compound & symmetry & case & observed & method & remark & result \\
\hline
InVO₃ & R3c, rhombohedral & -1.2% [0001] uniaxial strain & - & DFT (PBEsol) & - & unit cell dimension a 5.308 Å; unit-cell edge length c 13.48 Å; density ρ 6.475 g/cc; average nearest-neighbor distance ⟨dNN⟩ 2.002 Å; shortest bond length from O to its first coordination sphere 1.973 Å; maximum first-shell bond length around oxygen 2.332 Å \\
PbSiC₂ & P3m1, trigonal & ordered P3m1 structure with 38% unlike-atom pairs & - & DFT (PBE) & - & density ρ 7.484 g/cc; average nearest-neighbor distance ⟨dNN⟩ 1.998 Å; unit cell dimension a 3.417 Å; unit-cell edge length c 22.77 Å \\
Sn₇Si₅ & P3m1, trigonal & 0.5 GPa & - & DFT (PBEsol) & - & V/N 28 Å3/atom \\
YSc₃In₂N₆ & Cm, monoclinic & -2.25% [100] uniaxial strain & - & WC & - & computed electronic band gap 0.9 eV \\
ScAl₃N₄ & Cc, monoclinic & - & - & r2SCANh & doubtful: it includes the strain energy of another functional's geometry & relative energy vs. the Cm ordering with 42% heteroatomic pairs -10.97 meV atom⁻¹ \\
Ru₃HgC & Pm3̄m, cubic & - & - & PET-OMat-S (machine-learned potential) & - & V/N 14 Å3/atom \\
ScSi₂NbO₈ & I4̄m2, tetragonal & - & - & DFT-LDA & - & electron band mass 1.89 m0 \\
Mo₂GaC MAX phase & - & +2.4% (0001) biaxial strain, out-of-plane dimension fixed & - & DFT (PBEsol) & - & average DOS within approximately ±0.2 eV of the Fermi level 0.603 states/eV per atom; average of the two in-plane principal stresses (tension taken as positive) 9.051 GPa \\
alpha-LiAlO₂ & - & +2% (0001) biaxial strain, out-of-plane dimension fixed & - & PBE+D3(BJ) & - & lowest zone-centre optic mode frequency (negative when imaginary) 237.0 1/cm \\
LaYCuS₄ & I4mm, tetragonal & - & - & PET-MAD-S 1.6 (machine-learned potential) & - & V/N 20 Å3/atom \\
Pb₃MgSe₄ & R3̄m, rhombohedral & - & - & DFT (PBE) & - & incompressibility 50 GPa \\
IrSn₄ & Ccce, orthorhombic & +1.5% equibiaxial strain in (001) & unstrained IrSn4 (I41/acd): band gap 0 eV (a metal, no gap) & r2SCAN+SOC & - & computed electronic band gap 0.0 eV \\
NbAl₂ & P6/mmm, hexagonal & - & - & PET-MAD-S 1.6 (machine-learned potential) & - & V/N 16 Å3/atom \\
h-BN & P63/mmc & -0.75% uniaxial strain along [0001] & - & rev-vdW-DF2 & doubtful & hole effective mass mh* harmonically averaged over directions 1.148 m0 \\
hcp Y & P6₃/mmc, hexagonal & - & - & WC & - & average DOS within approximately ±0.2 eV of the Fermi level 1.947 states/eV per atom; ⟨vF⟩ 2.777 10⁵ m/s \\
SrRu2As2 & I4/mmm & -3% uniaxial strain along [100] & - & SevenNet-0 (machine-learned potential) & - & V/N 20 Å3/atom \\
W₂TeO₉ & P4/mmm, tetragonal & +1% equibiaxial strain in (001) & - & r2SCAN meta-GGA & - & unit cell dimension a 3.829 Å; unit-cell edge length c 11.34 Å; density ρ 6.383 g/cc; average nearest-neighbor distance ⟨dNN⟩ 1.901 Å; shortest bond length from Te to its first coordination sphere 1.879 Å; maximum first-shell bond length around tellurium 1.915 Å \\
Ga₂S₃ & Imm2, orthorhombic & 2 GPa & Ga2S3 (Cc) at ambient pressure: volume 21.34 Å³/atom (294 K, diffraction) & WC & - & V/N 20 Å3/atom \\
SiSbBr & P3m1, trigonal & - & - & MACE-MPA-0 (machine-learned potential) & doubtful: it includes the strain energy of another functional's geometry & heat of formation 0.1 eV/atom \\
InAuS₃ & C2/c, monoclinic & - & - & RPBE+D3 & - & electron band mass 0.65 m0 \\
Ba2BiNbO6 & Pmm2 & - & Ba2BiNbO6 (double perovskite, R-3): smallest direct gap 3.24 eV (film, UV-vis transmission and reflection) & HSE06@PBE & - & computed lowest direct band-gap energy E_dir 3.368 eV \\
AlPS4 & I222 & - & - & PBE+D3(BJ) & - & density ρ 2.185 g/cc; average nearest-neighbor distance ⟨dNN⟩ 2.096 Å; unit cell dimension a 5.499 Å; b lattice parameter 5.642 Å; unit-cell edge length c 9.121 Å; minimum distance from Al to any other atom 2.259 Å \\
InP & P6̄m2, hexagonal & - & InP (F-43m): volume 25.03 Å³/atom (diffraction) & PET-OMAD-S (machine-learned potential) & - & V/N 21 Å3/atom \\
Ba2Hg3As2O2 & I4/mmm & - & - & DFT (PBE) & doubtful & average DOS within approximately ±0.2 eV of the Fermi level 0.104 states/eV per atom \\